## Bi2Sb2SeTe5 (Cm), (010) surface, film thickness 8.6 Å
PBEsol results
E_surf: 0.39 J m⁻²

## ordered PtS0.5Se1.5 (P3m1), Sb replacing Se (site 3 of 3), dopant: Sb, 16.7%
r2SCAN+SOC results
DOS within ~0.4 eV of EF: 0.239 states/eV per atom

## ordered Zn0.75Cd0.25As2 (C222), neutral Cd-on-Zn antisite defect (site 2 of 2), 24-site supercell
r²SCAN results
avg. 1NN radial relaxation around the defect (+ outward, − inward): 0.124 Å
largest host-atom relaxation distance: 0.127 Å

## Sn2PtS6 (P-3m1), N replacing S (site 1 of 3), 1/24 substitution
PBE results
remark: doubtful
total spin magnetic moment of the cell: 1.001 Bohr magnetons

## Sc3In2GaN6 (R3)
r2SCAN+D3(BJ) results
total (electronic + ionic) dielectric constant: 12.5

## Zr3CN (R3c), O replacing N, 1/6 substitution
r²SCAN results
remark: doubtful: it includes the strain energy of another functional's geometry
substitutional energy: -2.08 eV

## ordered MoS1.5Se0.5 (P3m1), neutral interstitial Mo, supercell size: 24 atoms, reference: pure elements
optB88-vdW results
remark: doubtful: it includes the strain energy of another functional's geometry
E_form: 3.17 eV

## wurtzite cadmium sulphide (P63mc), (10-10) surface, film thickness 14.6 Å
HSE06@PBE results
computed bandgap energy: 2.20 eV
lab value: bulk CdS (P63mc): band gap = 2.4 eV (295 K)

## Sn7S2Se5 (C2/m), (100) surface, film thickness 8.4 Å
vdW-DF results
electron affinity (EA): 4.40 eV

## ordered Al0.75In0.25N (P-43m)
LDA results
computed bandgap energy: 2.39 eV

## GeBiSbSe4 (R3m)
r2SCAN+rVV10 results
remark: doubtful
electron band mass: 0.18 mₑ

## BaSr2O3 (P-3m1), (10-10) surface, film thickness 12.8 Å
HSE06@PBE results
electron affinity (EA): 1.90 eV

## Te11Se (C2), (001) surface, film thickness 11.8 Å
PBEsol results
E_surf: 0.41 J m⁻²

## ordered Sr0.25Ca0.75O (R-3m)
SevenNet-l3i5 (machine-learned potential) results
elastic modulus C44: 65.00 GPa

## 2H-WSe2 (P63/mmc), S substituting for Se, 1 in 16
PBE+D3(BJ) results
cell parameter a: 3.272 Å
lattice parameter c: 12.76 Å
mean distance between the dopant and its 3 nearest neighbours: 2.411 Å
volume change per atom: -0.717 %

## bcc Fe (Im-3m)
r²SCAN results
DOS within ~0.2 eV of EF: 0.716 states/eV per atom
average Fermi velocity: 4.519 10⁵ m/s
spin polarization near EF: -66.00 %
largest single-site spin moment (m_max): 2.785 Bohr magnetons
lab value: ordered moment = 2.2 μB (for Fe, neutron scattering)